Calculated properties

Crystal & Symmetry & Case & Theory & Calculated E$_{gap}$ [eV] & experimental value \\
\hline
WMoTe$_{4}$ & Pmmn, No. 59 & ultrathin sheet, thickness 1 layer & optB88-vdW & 0.9 & - \\
wurtzite cadmium sulfide(10-10) slab & P6$_{3}$mc, No. 186 & 10.9 Å slab & HSE06@PBE & 2.3 & bulk CdS (wurtzite, P63mc): band gap = 2.42 eV (at Γ) \\
beta-silicon nitride(0001) slab & P6$_{3}$/m, No. 176 & 7.3 Å slab & HSE & 3.1 & bulk Si3N4 (amorphous): band gap = 5.0 eV (approximate value) \\
ZrNi & - & thin film exposing the (001) face, ~8 Å thick, outermost Ni replaced by Pt & GGA-PBE & 0.0 & - \\
zinc-blende GaAs & F-43m & (110) surface, 16.1 Å film & PBE+D3(BJ) & 0.9 & bulk GaAs (sphalerite, F-43m): band gap = 1.42 eV (298 K) \\
WGeSi(110) slab & I4mm, No. 107 & 11.6 Å slab & r²SCAN & 0.0 & - \\
NiAg$_{2}$Cu$_{2}$Al$_{5}$(010) slab & Cm, No. 8 & 4.1 Å slab & GGA-PBE & 0.0 & - \\
Li2O & Fm-3m & (111) surface, 15.9 Å film & GGA-PBEsol & 3.1 & bulk Li2O (Fm-3m): band gap = 8.0 eV \\